Calculated properties

Pd$_{2}$PtP$_{4}$S$_{2}$ (P2$_{1}$/c)
functional: r²SCAN+rVV10
V/N: 18 Å³ per atom

Mn3CoB4 (Imm2)
functional: DFT (r2SCAN)
V/N: 8 Å³ per atom

CaIn$_{2}$N$_{2}$ (R$\bar{3}$m)
functional: DFT (r2SCAN)
V/N: 16 Å³ per atom

Mo$_{4}$Al$_{3}$Ge$_{5}$ (P3$_{2}$12)
functional: DFT (r2SCAN)
V/N: 15 Å³ per atom

Pt$_{2}$Cu$_{3}$ (I4/mmm)
functional: DFT (r2SCAN)
V/N: 13 Å³ per atom

Y$_{5}$Ga$_{2}$Pb$_{11}$ (Cmmm), non-spin-polarized
functional: DFT (r2SCAN)
V/N: 27 Å³ per atom

SbOCl2 (Fddd)
functional: HSE06+D3
V/N: 22 Å³ per atom

AgScS$_{2}$ (R3m)
functional: r²SCAN+rVV10
V/N: 21 Å³ per atom

Ti5Cd4C3 (R-3m)
functional: DFT (r2SCAN)
V/N: 15 Å³ per atom

Na$_{2}$Ca(O$_{2}$)$_{2}$ (Immm)
functional: r²SCAN+rVV10
V/N: 15 Å³ per atom

RbTlZnSiTe4 (C2/c)
functional: hybrid DFT (HSE06)
V/N: 37 Å³ per atom

CaO$_{2}$ (Cmce)
functional: DFT (r2SCAN)
V/N: 13 Å³ per atom

Y$_{5}$As$_{3}$ (P6$_{3}$/mcm)
functional: DFT (r2SCAN)
V/N: 24 Å³ per atom

NiSeS (Imma)
functional: r²SCAN+rVV10
V/N: 18 Å³ per atom

Cs3AlBi2 (Immm)
functional: r²SCAN+rVV10
V/N: 51 Å³ per atom

Pd$_{5}$SnGe$_{2}$ (I4/mcm)
functional: DFT (PBEsol)
V/N: 15 Å³ per atom

LiYF4 (I41/amd)
functional: DFT (r2SCAN)
V/N: 13 Å³ per atom
experimental value: LiYF4 (I41/a): volume 11.93 Å³/atom (diffraction)

In$_{3}$As$_{2}$P (Cmc2$_{1}$)
functional: r²SCAN+rVV10
V/N: 27 Å³ per atom

LaTe (P$\bar{6}$m2)
functional: DFT (PBEsol)
V/N: 33 Å³ per atom
experimental value: LaTe (Fm-3m): volume 33.11 Å³/atom (diffraction)

beta-Li$_{2}$BeSiO$_{4}$
functional: DFT (r2SCAN)
V/N: 9 Å³ per atom
experimental value: volume 8.88 Å³/atom (diffraction)

Sc$_{13}$Ni$_{4}$Ga$_{3}$ (P4$_{2}$/nmc)
functional: DFT (r2SCAN)
V/N: 20 Å³ per atom

La2AsTe (P4/mmm)
functional: r²SCAN+rVV10
V/N: 32 Å³ per atom

Ni$_{4}$Be$_{8}$Si (I4/m)
functional: DFT (r2SCAN)
V/N: 9 Å³ per atom

Ga6GeAs4Te5 (Imm2)
functional: DFT (r2SCAN)
V/N: 27 Å³ per atom

YMg$_{4}$Cu (Cmmm)
functional: DFT (r2SCAN)
V/N: 22 Å³ per atom

In4SeS3 (Cc)
functional: r²SCAN+rVV10
V/N: 25 Å³ per atom

MgRu2B2 (P4/mbm)
functional: DFT (PBEsol)
V/N: 10 Å³ per atom

InBi2 (P-3m1)
functional: r²SCAN+rVV10
V/N: 31 Å³ per atom

TlLuO$_{2}$ (R$\bar{3}$m)
functional: DFT (r2SCAN)
V/N: 16 Å³ per atom

ZnBe$_{2}$Te$_{3}$ (Imm2)
functional: DFT (r2SCAN)
V/N: 24 Å³ per atom

SnGe$_{4}$Si$_{3}$ (I$\bar{4}$2m)
functional: DFT (r2SCAN)
V/N: 23 Å³ per atom

Mn$_{2}$HTe (P2$_{1}$)
functional: DFT (r2SCAN)
V/N: 19 Å³ per atom